Calculated properties

At the r²SCAN level, AlCTaZr (P6₃mc, hexagonal) shows a volume of 15.6 Å³ per atom.
According to SevenNet-0 (machine-learned potential), AlCTi₂ (R3m, rhombohedral) has a formation energy of -0.78 eV per atom.
According to HSE12s, CuGaIrPd (F4̄3m, cubic) (under 2.5 GPa pressure) (remark: without LO-TO splitting) has a highest zone-center phonon frequency of 223 cm⁻¹.
At the vdW-DF-C09 level, lanthanum aluminium oxide (LaAlO₃) (P2₁/m, monoclinic) (remark: doubtful: it includes the strain energy of another functional's geometry) shows a formation energy of -3.42 eV per atom. Measurements on La2Al2O6 (R-3c) find a formation enthalpy of -3588 kJ/mol (298 K).
At the HSE06+D3(BJ) level, SSbSe₂Zn (P1̄, triclinic) shows a bulk modulus of 39 GPa.
According to r²SCAN, ordered MgMnSi₀.₇₅Ge₀.₂₅ (I4mm, tetragonal) (remark: not the ground state; doubtful: the cells may be in different spin or electronic states, so their differences needn't come from the stated change) has a lattice constant a of 5.449 Å, a lattice constant c of 12.88 Å, a density of 4.113 g/cm³, a mean distance to the nearest neighbour of 2.547 Å, a shortest distance from Mg to its first shell of neighbours of 2.730 Å and a longest distance from Mg to its first shell of neighbours of 2.916 Å.
According to r²SCAN, AlAsBSb (Pmm2, orthorhombic) (-1% biaxial strain parallel to (001)) has a density of states within about 0.2 eV of the Fermi level of 0.041 states/eV per atom, an energy relative to the unstrained cell of 2.030 meV/atom and a mean in-plane stress, positive in tension of -1.554 GPa.
According to r²SCAN, D022 niobium trialuminide has a volume of 15.8 Å³ per atom.
According to GGA-PBEsol, O₂RbSb (C2/c, monoclinic) (remark: without LO-TO splitting) has a highest zone-center phonon frequency of 604 cm⁻¹.
According to r2SCAN+D3(BJ), dehydroxylated pyrophyllite (Al₂O₁₁Si₄) (P1̄, triclinic) (uniaxial strain ∥ [010]: +1.5%) has a longest distance from Si to its first shell of neighbours of 1.634 Å and a mean transverse strain of -0.405 %.
According to PET-OMat-S (machine-learned potential), AlCuNiZr (F4̄3m, cubic) has a formation energy of -0.51 eV per atom.
At the HSE level, Pt₂Si₂Zn (C2/m, monoclinic) shows a volume of 16.0 Å³ per atom.
At the HSE level, Mg4Al (I4/m) shows a formation energy of 0.02 eV per atom.
At the SG4 level, LiNi₂P₂ (I4/mmm, tetragonal) (ε_biax = +4.5% in the (001) plane, all other strains zero) (remark: without LO-TO splitting) shows a highest zone-center phonon frequency of 410 cm⁻¹.
According to r²SCAN, strontium aluminum niobate (Sr₂AlNbO₆) (P4/mmm, tetragonal) (remark: doubtful) has a hole mass (harmonic mean over directions) of 1.381 m_e.
According to r2SCAN0, Cd₂O₈Sn₃ (C2/m, monoclinic) (under 6 GPa pressure) has a calculated band gap of 4.43 eV.
At the r²SCAN level, Mg₅Pd₃YZn₃ (Imm2, orthorhombic) (remark: without LO-TO splitting) shows a highest zone-center phonon frequency of 281 cm⁻¹.
At the EAM (force field) level, AuPt₅ (P4/mmm, tetragonal) (under 15 GPa pressure) shows a volume of 15.1 Å³ per atom.
At the DFT-LDA level, Al₂RuW (I4/mmm, tetragonal) shows a density of states within about 0.2 eV of the Fermi level of 0.708 states/eV per atom and a mean Fermi velocity of 5.297 10⁵ m/s.
At the r²SCAN level, Al₃Mg (I4/mmm, tetragonal) (lattice fixed to that of VAl₃) shows a density of states within about 0.2 eV of the Fermi level of 0.327 states/eV per atom and a mean Fermi velocity of 13.25 10⁵ m/s.
According to LAK, As₂ScTi₂Zr (I4mm, tetragonal) has a density of states within about 0.2 eV of the Fermi level of 0.635 states/eV per atom.
At the GGA-PBEsol level, BiLa₃O₁₂Sc₄ (P1, triclinic) (+1% biaxial strain parallel to (001)) (remark: without LO-TO splitting) shows a highest zone-center phonon frequency of 673 cm⁻¹.
At the GGA-PBEsol level, Zn2Sc6O (Fm-3m) (remark: without LO-TO splitting) shows a highest zone-center phonon frequency of 456 cm⁻¹.
According to PET-MAD-S 1.6 (machine-learned potential), I₂KTl (R3m, rhombohedral) has a volume of 44.5 Å³ per atom.
At the rVV10 level, BrIS₂V (P1̄, triclinic) (lattice fixed to that of NbS₂IBr) (remark: without LO-TO splitting) shows a highest zone-center phonon frequency of 562 cm⁻¹.
According to M06-SX, AgBr₅Pb₂ (C2/c, monoclinic) has a calculated smallest direct gap of 3.472 eV.
According to optB88-vdW, TaWZr2C4 (P2/m) has a volume of 11.8 Å³ per atom.
At the BEEF-vdW level, AgSe₃Ta (Cmcm, orthorhombic) shows a calculated band gap of 0.00 eV.
According to GGA-PBEsol, NaPSe₂ (R3m, rhombohedral) (remark: doubtful: the gap is so narrow that the bands may be inverted) has a hole mass (harmonic mean over directions) of 0.571 m_e.
According to GGA-PBEsol, C54 NbSi2 (Fddd) has a volume of 14.4 Å³ per atom. Measurements on NbSi2 (P6222) find a volume of 14.60 Å³/atom (diffraction).
At the M06-SX level, Al₂C₂Ca (P3̄m1, trigonal) shows a calculated band gap of 1.73 eV.
At the HSE level, B₂NP (P4̄m2, tetragonal) shows a lowest optical phonon at the zone centre (negative if imaginary) of 433.3 cm⁻¹.